| Compound | Space group | Case | measured | Functional | Remark | Result |
|---|---|---|---|---|---|---|
| SbVS4 | P63/mmc | spin polarization neglected | - | LDA | doubtful: it includes the strain energy of another functional's geometry | energy difference E − E_FM (reference initialized as FM) 22.02 meV per V atom |
| Hf4Ni7Ge6 | Im-3m | - | - | r2SCAN | - | cell length a 7.839 Å; mass density 10.76 g/cm^3; avg. NN distance r_NN 2.516 Å; shortest center-to-vertex distance in the Ni coordination polyhedron 2.434 Å; longest Ni bond length in the first coordination shell 2.476 Å |
| TiMoN2 | R-3m | - | - | PET-OMat-S (machine-learned potential) | - | lowest optical-branch frequency at the BZ center (negative for an imaginary mode) -122.7 cm⁻¹ |
| LaNi2Si3 | P6/mmm | +0.8% (0001) biaxial strain | - | PBEsol | - | cell length a 5.233 Å; cell parameter along the c axis 3.794 Å; mass density 6.286 g/cm^3; avg. NN distance r_NN 2.524 Å; shortest center-to-vertex distance in the La coordination polyhedron 3.021 Å; longest La bond length in the first coordination shell 3.232 Å |
| AlSiGeNbO8 | I-4m2 | same cell size and shape as ScSiGeNbO8 | - | r2SCAN | - | calculated energy band gap 3.5 eV |
| GeZnO2 | Pmn21 | - | - | PBE0@PBE | - | calculated direct band gap 3.814 eV |
| ordered WS0.5SeTe0.5 | P3m1 | P3m1-ordered, unlike-pair fraction 10% | - | rev-vdW-DF2 | - | energy relative to the P3m1 ordering with 0% unlike pairs 4.857 meV atom⁻¹ |
| Hf2ZrTaSi4 | Pmm2 | - | - | r2SCAN | - | mass density 8.921 g/cm^3; avg. NN distance r_NN 2.658 Å; cell length a 3.761 Å; unit-cell parameter b 7.527 Å; cell parameter along the c axis 4.877 Å; average Ta-site bond length (6 nearest neighbors) 2.648 Å |
| wurtzite GaP | - | - | GaP (F-43m): hole mass = 0.6 m_e (weighted average) | PBEsol | - | harmonic mean of the directional hole effective masses 0.258 m_0 |
| CoO | R3m | -1% biaxial strain in the (0001) plane | unstrained CoO (phase not stated): density = 6.45 g/cm³ (cubic) | PBEsol | - | cell length a 3.108 Å; cell parameter along the c axis 7.514 Å; mass density 5.940 g/cm^3; avg. NN distance r_NN 1.858 Å; shortest center-to-vertex distance in the Co coordination polyhedron 1.858 Å; longest Co bond length in the first coordination shell 1.907 Å |
| HfVN2 | Pmmm | -2.25% biaxial (001) strain at constant perpendicular cell length | - | PBE | doubtful | E(ε) − E(0) 23.48 meV atom⁻¹ |
| NiSi | Pmmn | +1.2% (100) biaxial strain | - | RPBE | - | density of electronic states g(E) within roughly 0.2 eV on either side of the Fermi level 0.270 states/eV per atom; mean Fermi speed 5.727 10⁵ m/s |
| InAlSb2 | P3m1 | - | - | PBE+D3 | - | calculated direct band gap 0.344 eV |
| LuSi | Cmcm | - | - | PBEsol | - | volume per atom 19 A^3/atom |
| HfNbN2 | Cm | +2% (001) biaxial strain | - | r2SCAN | - | volume per atom 11 A^3/atom |
| CsLaNb2O7 | P4/mmm | - | - | SevenNet-l3i5 (machine-learned potential) | - | ΔH_f -2.8 eV per atom |
| HfN | P63/mmc | -3% (0001) biaxial strain | - | PBE | - | density of electronic states g(E) within roughly 0.2 eV on either side of the Fermi level 0.287 states/eV per atom; E(ε) − E(0) 41.89 meV atom⁻¹; direction-averaged in-plane stress σ_ip (positive for tension) -19.37 GPa |
| Al2Cu | P-3m1 | +2% (0001) biaxial strain | unstrained Al2Cu (I4/mcm): volume = 14.96 Å³/atom (diffraction) | WC | - | volume per atom 15 A^3/atom |
| 1T-PtS2 | - | - | PtS2 (P-3m1): highest zone-centre phonon = 343 cm⁻¹ (film, Raman) | rev-vdW-DF2 | without LO-TO splitting | maximum zone-center phonon frequency (no LO-TO splitting) 326 cm⁻¹ |
| TiTaRu2 | P4/mmm | - | - | PET-MAD-S 1.6 (machine-learned potential) | - | elastic stiffness c44 85.94 GPa; polycrystalline Poisson's ratio ν (Hill average) 0.294; polycrystalline longitudinal sound velocity 4.752 km/s; shear sound speed (polycrystalline) 2.568 km/s; θ_D from the mean sound velocity 344.1 K |
| Sn2Si3CGe4 | Imm2 | +2% biaxial strain in the (001) plane | - | PET-OMAD-S (machine-learned potential) | - | E(ε) − E(0) 5.761 meV atom⁻¹; direction-averaged in-plane stress σ_ip (positive for tension) 2.126 GPa |
| ordered Sc0.25In0.5Ga0.25N | P3m1 | pressurized to 7.5 GPa | - | PBE | - | volume change -4.901 % |
| CTiO4 | Pmn21 | - | - | SevenNet-l3i5 (machine-learned potential) | - | lowest optical-branch frequency at the BZ center (negative for an imaginary mode) -747.8 cm⁻¹ |
| CrVS4 | P-6m2 | +4.5% shear deformation between [11-20] and [0001] | - | LDA | - | net magnetization 0.0 Bohr magnetons per atom |
| W6IrPt | P4/mmm | - | - | PBE | - | density of electronic states g(E) within roughly 0.2 eV on either side of the Fermi level 0.840 states/eV per atom |
| Mg4SnSe4Te | R3m | - | - | rev-vdW-DF2 | - | volume per atom 23 A^3/atom |
| InAl2N3 | Cmc21 | +1.5% uniaxial strain along [001], other dimensions held | - | r2SCAN | - | calculated direct band gap 1.885 eV |
| ordered LiTa0.5Nb0.5O3 | C2 | +1.5% strain applied along the [010] axis | - | WC | - | volume per atom 12 A^3/atom |
| Ba2SrTi3O9 | Cmmm | - | - | PBE | - | volume per atom 13 A^3/atom |
| Pb2LaNbO6 | C2/m | +1% biaxial strain in the (010) plane | - | PBE | - | cell length a 10.24 Å; unit-cell parameter b 5.930 Å; cell parameter along the c axis 6.341 Å; mass density 7.674 g/cm^3; avg. NN distance r_NN 2.147 Å; shortest center-to-vertex distance in the Pb coordination polyhedron 2.465 Å |
| RbTl2CoO3 | Pmmn | - | - | PBE+U | - | highest spin magnetic moment among all atomic sites 2.840 μB |
| Au | - | - | density = 19.302 g/cm³ (calculated from unit cell, X-ray), a = 4.078 Å (fcc, 298 K) | r2SCAN | - | mass density 18.37 g/cm^3; avg. NN distance r_NN 2.931 Å; cell length a 4.145 Å; average Au-site bond length (12 nearest neighbors) 2.931 Å |